DFT results

formula, space group, method, result, expt.
alpha-Cr2CaO4, -, HSE06, largest magnitude of the magnetisation integrated over one Cr-centred atomic sphere 2.45 μ_B, "Cr2CaO4 (Pnma): ordered moment 2.88 μB (for Cr, 1.5 K, neutron powder diffraction)"
CuPt2Rh3, "C2/m, #12", r2SCAN, mean atomic volume 14 Å^3/atom, -
PtPdYLa, "Amm2, #38", r2SCAN, principal EFG component Vzz at the La site 4.50 ×10²¹ V/m²; electric field gradient asymmetry η at the lanthanum nucleus 0.02; La quadrupolar coupling constant CQ (absolute value) 22.4 MHz; highest nuclear quadrupole resonance frequency of lanthanum 4.80 MHz; principal EFG component Vzz at the Y site 3.51 ×10²¹ V/m²; electric field gradient asymmetry η at the yttrium nucleus 0.01, -
UKRb2Cl6, "C2/m, #12", r2SCAN+U, DOS-weighted average of E − E_VBM over occupied U 5f states -0.09 eV; chlorine 3p occupation number per atom 5.6; DOS-weighted average of E − E_VBM over occupied Cl 3p states -4.07 eV, -